Crystal	Space group	Functional	Curie temperature from linear response [K]	experimental value
LiFe5O8	P4332	r2SCAN linear response, Monte Carlo	932	Curie temperature 943 K